Simulation summary

LDA predicts that orthorhombic-I ZrO2 (space group Pbca) has a volume of 11.4 Å³ per atom. Measurements on ZrO2 (P21/c) find a volume of 11.73 Å³/atom (298 K, diffraction).

HSE predicts that a sheet of CrSBr has an electron affinity of 4.88 eV.

GGA-PBEsol gives B$_5$P$_3$As$_2$ (space group R3m, rhombohedral) (+3% (0001) biaxial strain) a mean electron mass of 0.36 electron masses.

GGA-PBEsol gives AgCoO$_2$ (space group R-3m, rhombohedral) (-0.75% strain applied along the [0001] axis) (remark: without LO-TO splitting) a top optical phonon of 635 cm⁻¹.

GGA-PBEsol predicts that ordered Si$_{1.5}$Ge$_{0.5}$C (space group P3m1, trigonal) (under 1.5 GPa) has a density of states within about 0.4 eV of the Fermi level of 0.219 states/eV per atom.

PET-OMat-S+D3(BJ) (machine-learned potential) predicts that CaSnO$_2$Se (space group Amm2, orthorhombic) (under 10 GPa) has a volume of 16.1 Å³ per atom.

optB88-vdW gives CaPb$_2$Zr$_3$O$_9$ (space group P4mm, tetragonal) (in the CaPb$_2$Ti$_3$O$_9$ lattice) a calculated smallest direct gap of 3.276 eV.

SCAN gives RbPbI$_2$Br (space group Pmmm, orthorhombic) (under 2 GPa) a hole mass (harmonic mean over directions) of 0.279 m_e.

GGA-PBE gives ZrTiSi2 (space group Pmm2) (at 10 GPa) a volume of 15.2 Å³ per atom.

LDA gives body-centered cubic Nb a density of states within about 0.2 eV of the Fermi level of 1.493 states/eV per atom and a mean Fermi velocity of 5.707 10⁵ m/s.

GGA-PBEsol predicts that SiO2 (space group I41/amd) (remark: doubtful) has an energy relative to the I4/mmm structure of 95.57 meV/atom.

PET-OMat-S (machine-learned potential) gives CrZrN$_2$ (space group P4/mmm, tetragonal) a lowest optical phonon at the zone centre (negative if imaginary) of 131.5 cm⁻¹.